Simulation summary

SOGGA11-X gives a fluorine dopant on an oxygen site (FO) (site 1 of 6) in TaNbO5 (space group No. 5) (on 1 of 30 sublattice sites) a theoretical largest eigenvalue gap in the neighborhood of the Fermi level of 3.288 eV, a theoretical occupied-unoccupied gap of 3.201 eV, a net magnetic moment of the simulation cell (spin only) of 1 μ_B and a largest single-site spin moment (m_max) of 0.756 μ_B.
HSE06 predicts that a phosphorus dopant on a sulfur site (PS) (5-fold site) in CsLiMgS2 (space group No. 12) (on 1 of 12 sublattice sites) has a theoretical largest eigenvalue gap in the neighborhood of the Fermi level of 1.792 eV, a theoretical occupied-unoccupied gap of 1.622 eV, a net magnetic moment of the simulation cell (spin only) of 1 μ_B and a largest single-site spin moment (m_max) of 0.506 μ_B.
r²SCAN-L predicts that In2AlAs2Sb (space group No. 1) has a theoretical largest eigenvalue gap in the neighborhood of the Fermi level of 0.220 eV and a theoretical occupied-unoccupied gap of 0.220 eV.
PBEsol0 gives ReCl2Br2 (space group Immm) a theoretical largest eigenvalue gap in the neighborhood of the Fermi level of 2.807 eV, a theoretical occupied-unoccupied gap of 2.807 eV and a largest single-site spin moment (m_max) of 1.351 μ_B.
DD-r²SCANH gives a nitrogen dopant on an oxygen site (NO) in Rb2In2As2O (space group No. 12) (on 1 of 4 sublattice sites) a theoretical largest eigenvalue gap in the neighborhood of the Fermi level of 1.353 eV, a theoretical occupied-unoccupied gap of 1.353 eV, a net magnetic moment of the simulation cell (spin only) of 1 μ_B and a largest single-site spin moment (m_max) of 0.577 μ_B.
HSE06 predicts that KHgC2N2I (space group No. 63) has a theoretical largest eigenvalue gap in the neighborhood of the Fermi level of 3.601 eV and a theoretical occupied-unoccupied gap of 3.601 eV.
HSE06 gives InGeBr3 (space group No. 2) a theoretical largest eigenvalue gap in the neighborhood of the Fermi level of 2.074 eV and a theoretical occupied-unoccupied gap of 2.074 eV.
r2SCAN predicts that SnGe2SSe2 (space group P3m1) has a theoretical largest eigenvalue gap in the neighborhood of the Fermi level of 0.285 eV and a theoretical occupied-unoccupied gap of 0.285 eV.
As measured, undoped BiTaO4 (P-1) has a band gap of 2.77 eV (powder, UV-visible diffuse reflectance). DSH gives Fe substituting for Ta (site 2 of 2) in BiTaO4 (space group P-1) (12.5% Fe) (remark: doubtful) a theoretical largest eigenvalue gap in the neighborhood of the Fermi level of 2.521 eV.
HSE06 predicts that a neutral H interstitial in SrZnB2O5 (space group C2) (27-atom cell) has a theoretical largest eigenvalue gap in the neighborhood of the Fermi level of 4.134 eV and a theoretical occupied-unoccupied gap of 0.000 eV.
As measured, BAs (F-43m) has a band gap of 1.81 eV (cubic). mBEEF predicts that cubic BAs (space group F-43m) has a theoretical largest eigenvalue gap in the neighborhood of the Fermi level of 1.617 eV and a theoretical occupied-unoccupied gap of 1.617 eV.
HSE06 gives Cd2Zn3Se5 (space group R3m) a theoretical largest eigenvalue gap in the neighborhood of the Fermi level of 1.775 eV and a theoretical occupied-unoccupied gap of 1.775 eV.
In experiments on undoped AgGaSe2 (chalcopyrite, I-42d), the band gap is 1.74 eV (direct). r²SCAN+rVV10 predicts that a mercury dopant on a silver site (HgAg) in chalcopyrite AgGaSe2 (space group No. 122) (x_Hg = 10%) has a theoretical largest eigenvalue gap in the neighborhood of the Fermi level of 0.621 eV and a theoretical occupied-unoccupied gap of 0.000 eV.
r2SCAN gives S substituting for O (site 2 of 2) in Mg5VO6 (space group C2/m) (1 in 18) a theoretical largest eigenvalue gap in the neighborhood of the Fermi level of 1.733 eV and a theoretical occupied-unoccupied gap of 1.733 eV.
When undoped In2O3 (corundum type, R-3c) is measured, the band gap is 3.0 eV (approximate). DD-r²SCANH gives Be substituting for In in corundum-type In2O3 (space group R-3c) (1 in 12) a theoretical largest eigenvalue gap in the neighborhood of the Fermi level of 2.049 eV, a theoretical occupied-unoccupied gap of 0.000 eV, a net magnetic moment of the simulation cell (spin only) of 1 μ_B and a largest single-site spin moment (m_max) of 0.301 μ_B.
Measurements on undoped HfO2 (phase not stated) find a band gap of 5.68 eV (approximate value). LDA predicts that a cadmium dopant on a hafnium site (CdHf) in cotunnite HfO2 (space group No. 62) (on 1 of 8 sublattice sites) has a theoretical largest eigenvalue gap in the neighborhood of the Fermi level of 3.509 eV and a theoretical occupied-unoccupied gap of 0.000 eV.